## Sb2Ga2P3As (Pm)
GGA-PBE results
lowest optical phonon frequency at Γ (imaginary shown as negative): 46.24 cm-1

## sodium nitrite (Imm2), [001]–[100] shear strain: +4.5%
HSE06@PBE results
calculated energy band gap: 4.40 eV
lab value: unstrained NaNO2 (Imm2): optical gap = 3.14 eV (single crystal, 298 K, approximate, optical absorption edge)

## gallium arsenide, (110) in-plane biaxial strain of +1%
TASK results
calculated Eg^dir: 1.413 eV
lab value: unstrained GaAs (F-43m): band gap = 1.4 eV (300 K)

## LaScAl2O6 (I-42m)
optB86b-vdW results
hole conductivity effective mass (directional harmonic mean): 1.048 m_0

## trigonal Te (P3121), +2.4% uniaxial strain along [1-100]
GGA-PBE results
lowest optical phonon frequency at Γ (imaginary shown as negative): 79.77 cm-1

## W4Se5Te3 (Pm)
r2SCAN+D3(BJ) results
ΔHf: -0.40 eV/atom

## IrMn (P4/mmm)
LDA results
net spin moment: 0.00 μ_B/atom

## Th3Ge2 (P4/mbm)
PET-OMat-S (machine-learned potential) results
lowest optical phonon frequency at Γ (imaginary shown as negative): 62.72 cm-1

## Co3Ni5B4 (Amm2), pressure: 6 GPa
GGA-PBE results
net spin moment: 0.14 μ_B/atom

## CoNi3Si4 (R3), -1% biaxial strain in the (0001) plane
GGA-PBE results
strain perpendicular to the (0001) plane: 0.949 %

## ZnCrF6 (R-3)
PET-OMat-S (machine-learned potential) results
average volume per atom: 13.2 Å³ per atom

## Sc2GeSiO7 (Cm), +1.5% shear strain between [010] and [001]
GGA-PBE results
remark: doubtful
hole conductivity effective mass (directional harmonic mean): 3.024 m_0

## wurtzite InN (P63mc)
SevenNet-0 (machine-learned potential) results
lowest optical phonon frequency at Γ (imaginary shown as negative): 77.99 cm-1

## LiGaMo2O8 (P-1), -3.6% equibiaxial strain in (010), other strain components zero
r²SCAN results
remark: doubtful: two programs disagree under PBEsol
hole conductivity effective mass (directional harmonic mean): 4.730 m_0

## Ag2AlGaS4 (I-4)
MS2 results
hole conductivity effective mass (directional harmonic mean): 0.795 m_0

## IrPtNi2Si4 (Pm)
MACE-MPA-0 (machine-learned potential) results
ΔHf: -0.60 eV/atom

## Mg3Hg5S7Se (P3m1)
MACE-MPA-0 (machine-learned potential) results
elastic modulus C44: 13.02 GPa

## tantalum pentoxide (Pmmn), (100) in-plane biaxial strain of -0.75%
SevenNet-0+D3(BJ) (machine-learned potential) results
average volume per atom: 13.9 Å³ per atom
lab value: unstrained Ta2O5 (Pmmm): volume = 12.73 Å³/atom (diffraction)

## sulvanite-type copper tantalum selenide
GGA-PBE results
ρ_calc: 6.044 g/cm³
average distance from each atom to its closest neighbor: 2.466 Å
unit cell dimension a: 5.738 Å
average nearest-neighbor distance at the 4-coordinate Se site: 2.473 Å
lab value: a = 5.664 Å (powder)

## AlZrCN (P4/mmm), +1.5% biaxial strain in the (001) plane, other dimensions held
GGA-PBEsol results
lowest optical phonon frequency at Γ (imaginary shown as negative): 97.21 cm-1

## Ga3AlN4 (P3m1), (0001) in-plane biaxial strain of +1%
HSE06@PBE results
calculated Eg^dir: 3.763 eV
lab value: Ga3AlN4 (alloy, P63mc): band gap = 3.95 eV (film, 106 nm, 300 K, spectroscopic ellipsometry)

## orthorhombic silicon disulfide
r2SCAN+D4 results
average volume per atom: 24.6 Å³ per atom
lab value: volume = 24.65 Å³/atom (diffraction)

## TaPt3Se8 (P2/m), (100) in-plane biaxial strain of +1.2%
PBE+D3(BJ) results
unit cell dimension a: 5.313 Å
b-axis length: 3.735 Å
c-axis length: 12.82 Å
ρ_calc: 9.126 g/cm³
average distance from each atom to its closest neighbor: 2.541 Å
shortest center-to-vertex distance in the Se coordination polyhedron: 2.521 Å

## BaAl2SnO6 (P4/mmm)
LDA results
DOS near EF (about ±0.2 eV): 0.277 states/eV per atom

## NbPBr (P-6m2), (0001) in-plane biaxial strain of +1.5%
r²SCAN results
remark: doubtful
DOS near EF (about ±0.2 eV): 0.386 states/eV per atom

## monoclinic potassium hexachlorostannate
PET-OMat-S (machine-learned potential) results
average volume per atom: 31.4 Å³ per atom
lab value: K2SnCl6 (P4/mnc): volume = 27.61 Å³/atom (diffraction)

## M'-yttrium tantalate
GW (G0W0@PBE) results
calculated Eg^dir: 6.126 eV
lab value: YTaO4 (C2/c): band gap = 5.0 eV (transmittance)

## FeCo3B4 (Pm), uniaxial ε_[001] = +1.5%, ε⊥ = 0
GGA-PBE results
average distance from each atom to its closest neighbor: 1.964 Å
shortest center-to-vertex distance in the B coordination polyhedron: 1.826 Å
longest center-to-vertex distance in the B coordination polyhedron: 1.832 Å

## Hg2SeTe (R-3m)
LDA results
average volume per atom: 23.7 Å³ per atom

## CrMoO6, 2D slab, under an in-plane biaxial strain of -1%
LDA results
electron effective mass m*: 0.89 m_0

## CuCrAsCl (R3m)
GGA-PBE results
ΔHf: -0.07 eV/atom

## GaInNSb (P3m1), pressure: 0.5 GPa
rVV10 results
volumetric change: -1.149 %